DFT results

* YB₂C₂ in P4/mbm: GGA-PBE DOS near EF (about ±0.2 eV) 0.173 states/eV per atom
* Ni2AuSn in Fm-3m: GGA-PBE DOS near EF (about ±0.2 eV) 0.519 states/eV per atom, mean Fermi speed 6.783 10⁵ m/s
* Hf3ZrN4 in Imm2, (100) surface, 6.2 Å film: r2SCAN meta-GGA DOS near EF (about ±0.2 eV) 0.530 states/eV per atom
* BiInNi₂(100) in Pmn2₁, 4.0 Å film: PW91 DOS near EF (about ±0.2 eV) 0.816 states/eV per atom
* IrRu in P4/mmm: r2SCAN meta-GGA DOS near EF (about ±0.2 eV) 0.854 states/eV per atom, mean Fermi speed 7.207 10⁵ m/s
* SnMn₃(0001) in P6₃/mmc, 4.2 Å film: GGA-PBEsol DOS near EF (about ±0.2 eV) 1.385 states/eV per atom
* Co₂NiSiGe(112̄0) in P3m1, 7.6 Å film: rSCAN DOS near EF (about ±0.2 eV) 0.916 states/eV per atom
* WTa, (100)-oriented film, about 8 Å thick, with Ti for the outermost Ta: DFT-LDA DOS near EF (about ±0.2 eV) 1.175 states/eV per atom
* Mo₄S₃Te₅ in Pm, freestanding sheet, 2 layers: r2SCAN+rVV10 DOS near EF (about ±0.2 eV) 0.268 states/eV per atom
* tricobalt tetraselenide (Co₃Se₄) in C2/m, (001) surface, 10.6 Å film: DFT-LDA DOS near EF (about ±0.2 eV) 0.929 states/eV per atom, maximum local spin moment 0.000 μ_B
* CoPt, (001) film, about 9 Å thick ({311} on the underlying cubic axes), with Ni for the outermost Pt: GGA-PBEsol DOS near EF (about ±0.2 eV) 1.350 states/eV per atom, spin polarisation in the vicinity of the Fermi level -73.15 %, maximum local spin moment 1.846 μ_B
* hafnium(IV) telluride (HfTe₂) in P3̄m1: LDA+SOC DOS near EF (about ±0.2 eV) 0.320 states/eV per atom, mean Fermi speed 5.114 10⁵ m/s
* Ni₄ZrAs₂(001) in P4₂/mnm, 7.4 Å film: r2SCAN meta-GGA DOS near EF (about ±0.2 eV) 0.769 states/eV per atom
* TiAl in P4/nmm: r2SCAN meta-GGA DOS near EF (about ±0.2 eV) 0.912 states/eV per atom, mean Fermi speed 2.585 10⁵ m/s
* CV₂ in P3̄m1: DFT-LDA DOS near EF (about ±0.2 eV) 0.594 states/eV per atom, mean Fermi speed 2.104 10⁵ m/s
* V₃CN₂(101̄0) in P3̄m1, 10.1 Å film: GGA-PBE DOS near EF (about ±0.2 eV) 0.757 states/eV per atom
* C40 tantalum digermanide(0001), 4.5 Å film: GGA-PBEsol DOS near EF (about ±0.2 eV) 0.557 states/eV per atom
* MnLiAs in P4/nmm: DFT-LDA (remark: not the ground state) DOS near EF (about ±0.2 eV) 0.569 states/eV per atom, spin polarisation in the vicinity of the Fermi level -26.67 %, maximum local spin moment 1.514 μ_B [experimental value: MnLiAs (tetragonal, antiferromagnetic, P4/nmm): ordered moment 3.72 μB (for Mn, 1.6 K, neutron powder diffraction)]
* TiCo6Ge6 in P6/mmm, (10-11) surface, 11.4 Å film: r2SCAN meta-GGA DOS near EF (about ±0.2 eV) 0.650 states/eV per atom
* In₃Lu(111) in Pm3̄m, 5.2 Å film: GGA-PBEsol (remark: doubtful) DOS near EF (about ±0.2 eV) 0.804 states/eV per atom
* Pt₂GeSi in Pmn2₁: rSCAN DOS near EF (about ±0.2 eV) 0.224 states/eV per atom
* Ta₃Ge₄Si₂(001) in C222, 6.7 Å film: r2SCAN meta-GGA DOS near EF (about ±0.2 eV) 0.927 states/eV per atom
* ZnAl3C3 in R3m: DFT-LDA DOS near EF (about ±0.2 eV) 0.455 states/eV per atom
* HgY in Pm3̄m: WC DOS near EF (about ±0.2 eV) 1.111 states/eV per atom, mean Fermi speed 3.274 10⁵ m/s
* ZrHf in P6̄m2: r2SCAN+rVV10 DOS near EF (about ±0.2 eV) 0.761 states/eV per atom, mean Fermi speed 3.681 10⁵ m/s
* LaAu in Cmcm, (010) surface, 22.7 Å film: vdW-DF DOS near EF (about ±0.2 eV) 0.978 states/eV per atom
* MnSi2 in I4/mcm, (101) surface, 3.6 Å film: GGA-PBE (remark: doubtful) DOS near EF (about ±0.2 eV) 0.827 states/eV per atom
* Zr3CN in R-3, (0001) surface, 15.8 Å film: GGA-PBEsol DOS near EF (about ±0.2 eV) 0.685 states/eV per atom
* SrAg2As2 in P4/nmm: DFT-LDA DOS near EF (about ±0.2 eV) 0.306 states/eV per atom
* TiZrSi₂(100) in Pmn2₁, 5.6 Å film: GGA-PBEsol DOS near EF (about ±0.2 eV) 0.553 states/eV per atom
* SnNi₃(0001) in P6₃/mmc, 6.3 Å film: DFT-LDA (remark: doubtful) DOS near EF (about ±0.2 eV) 0.993 states/eV per atom
* SnTaS₃Se in Pm: r2SCAN+D3(BJ) DOS near EF (about ±0.2 eV) 0.390 states/eV per atom